First-principles data

formula & space group & case & experiment & method & remark & computed band gap [eV] \\
\hline
Si3C2Ge & I-4m2 & - & - & GFN1-xTB (tight binding) & - & 0.0 \\
Mo$_2$Co$_3$Ni & P-6m2 & - & - & DFT-PBEsol & doubtful & 0.0 \\
Gd$_3$RbNa$_2$S$_6$ & C2/m & - & - & hybrid DFT (HSE06) & doubtful: the k-points may have missed a band edge, or a crossing of bands & 3.2 \\
Ta$_2$WSiC$_4$ & P3m1 & - & - & SCAN & - & 0.0 \\
Au$_3$Zn$_2$Al & Cmmm & 7.5 GPa & - & hybrid DFT (HSE06) & - & 0.0 \\
LiCdBO$_3$ & P-1 & - & - & M06-2X & - & 7.3 \\
Mg3CdO4 & P4/nmm & - & - & hybrid DFT (HSE06) & - & 2.8 \\
V3W5 & Im-3m & - & - & HSE12 & - & 0.0 \\
SiWO5 & Amm2 & - & - & hybrid DFT (HSE06) & - & 0.0 \\
Nb$_4$C$_3$ & I4/mmm & constrained to the W$_4$C$_3$ lattice & - & hybrid DFT (HSE06) & - & 0.0 \\
Ti$_2$Bi$_5$Se$_{12}$ & C2/m & - & - & hybrid DFT (HSE06) & - & 0.0 \\
Ti5Pb & P2/m & - & - & GAM & - & 0.0 \\
ScMoN3 & Pmc21 & - & - & r2SCAN-L & - & 0.9 \\
YPt$_5$Te & P4/mmm & - & - & DFT-PBEsol & - & 0.0 \\
TiV2Sn & Ama2 & on the lattice of TiNb2Sn & - & DFT (LDA) & - & 0.0 \\
Zn$_2$ScNO$_2$ & Cmc2$_1$ & constrained to the Zn$_2$GaNO$_2$ lattice & - & DFT (r2SCAN) & - & 2.9 \\
Ag2HgPbS2Se2 & Fmm2 & - & - & DFT-PBEsol & - & 0.0 \\
Ag2HgGeSe4 & I-42m & - & - & hybrid DFT (HSE06) & - & 0.6 \\
BaZnAl3 & I4mm & - & - & r2SCAN+SOC & - & 0.0 \\
AgAlSe$_2$ & R-3m & - & AgAlSe2 (I-42d): band gap 2.55 eV & DSH & - & 2.0 \\
Zr4V3CrGe4 & C2/m & at 5 GPa & - & HISS & - & 0.0 \\
CaClI & C2/m & -1.5% axial strain in the [001] direction & - & HSE06+D3 & - & 5.4 \\
TiPtSi & Pnma & - & - & hybrid DFT (HSE06) & - & 0.0 \\
Tl$_2$MoO$_2$S$_2$ & C2/c & - & - & HSE12s & - & 2.9 \\